DFT results

Within PBEsol, MgCd₂PAs in P3m1, #156 is found to have a lowest optical-branch frequency at the BZ center (negative for an imaginary mode) of 74.08 cm^-1.

As measured, unstrained NiAl (Pm-3m) has a volume of 11.96 Å³/atom (diffraction). B2 NiAl in Pm-3m (-1% biaxial strain in the (001) plane) was studied in MEAM (force field), where its mean atomic volume equals 11.8 Å^3/atom.

Al₂NP in P3m1, #156 (+0.75% (0001) biaxial strain) was studied in HSE06+D3(BJ), where its calculated energy gap equals 0.29 eV.

A freestanding sheet of HgCl₂ (mercury chloride) was studied in PBEsol, where its EA equals 5.07 eV.

Hg₂Mg₂SeSTe₂ in Pmm2, #25 was studied in LDA, where its hole conductivity effective mass (directional harmonic mean) equals 0.158 m₀.

A sheet of VSe2 (on the lattice of VS2) was studied in r²SCAN, where its density of states N(E) averaged over approximately EF ± 0.2 eV equals 0.777 states/eV per atom.

TaSe₂ (tantalum selenide) in P6₃/mmc, #194 was studied in r2SCAN+rVV10, where its lowest optical-branch frequency at the BZ center (negative for an imaginary mode) equals 17.42 cm^-1.

MnFe₃B₄ (manganese iron boride) in Pm, #6 (+1% (001) biaxial strain) was studied in r²SCAN, where its magnetic moment per atom equals 0.95 μB/atom.

ZrSi₃O₈ in R3m, #160 was studied in HSE06@PBE, where its calculated Eg^dir equals 6.147 eV.

Within PBE+U, Ni₂TiO₅ (nickel titanium oxide) in C2/c, #15 is found to have a largest single-site spin moment (m_max) of 1.470 Bohr magnetons.

Experiment gives Y2Mn2O7 (Fd-3m) a saturation moment per atom of 0.4818 μB (powder, 5 K, magnetization versus field). Within r²SCAN, Y₂Mn₂O₇ (yttrium manganese oxide) in Fd3̄m, #227 is found to have a magnetic moment per atom of 0.55 μB/atom.

As measured, unstrained LaF3 (P-3c1) has an optical gap of 10.1 eV (295 K, synchrotron VUV absorption edge). LaF3 in Pnma (+0.5% uniaxial strain along [100]) was studied in PBEsol, where its calculated energy gap equals 6.20 eV.

Within PBEsol, ilmenite-type MnNiO₃ ((112̄0)-plane biaxial strain: -2.4%, cell clamped out of plane) (remark: doubtful) is found to have an electron effective mass of 2.86 m₀.

In₂Al₄As₄BiP in P3m1, #156 (under 4.5 GPa pressure) was studied in PBEsol, where its density of states N(E) averaged over approximately EF ± 0.4 eV equals 0.148 states/eV per atom.

CaMg₂Bi₂ intermetallic in P3̄m1, #164 was studied in PBEsol, where its elastic Debye temperature θD equals 219.1 K.

matlockite-type SrFCl was studied in GW (G0W0 from PBE), where its calculated Eg^dir equals 8.736 eV.

Within PBE, La₃Co₂Ga₂ intermetallic in Pbcm, #57 is found to have a mean atomic volume of 22.4 Å^3/atom.

Within PBE0+D3(BJ)-ATM, Ba₃SnTi₂O₉ (barium tin titanium oxide) in P4/mmm, #123 is found to have a calculated Eg^dir of 4.091 eV.

Within PET-OMat-S (machine-learned potential), LaAl₄ intermetallic in I4/mmm, #139 (remark: without LO-TO splitting) is found to have a highest optical phonon frequency at Γ of 363 cm^-1.

CaIn₂Si₂ (calcium indium silicide) in P4mm, #99 (+3% (001) biaxial strain) was studied in PBE+D3, where its density of states N(E) averaged over approximately EF ± 0.2 eV equals 0.238 states/eV per atom, its E(ε) − E(0) equals 13.78 meV/atom and its avg. in-plane stress (+ = tension) equals 2.512 GPa.

Within rigid-ion Morse (force field), spinel CoCr₂O₄ in Fd3̄m, #227 (-1.6% (001) biaxial strain) is found to have an E(ε) − E(0) of 4.014 meV/atom and an avg. in-plane stress (+ = tension) of -3.896 GPa.

Within PET-OMat-S (machine-learned potential), Hf₃NbN₄ (hafnium niobium nitride) in R3̄m, #166 is found to have a mean atomic volume of 11.5 Å^3/atom.

ScLuAl₂O₆ (scandium lutetium aluminum oxide) in I4̄2m, #121 was studied in MACE-MPA-0 (machine-learned potential), where its formation energy equals -3.33 eV/atom.

NiAs-type MoN in P63/mmc was studied in RPBE, where its density of states N(E) averaged over approximately EF ± 0.2 eV equals 0.469 states/eV per atom and its ⟨vF⟩ equals 7.047 10⁵ m/s.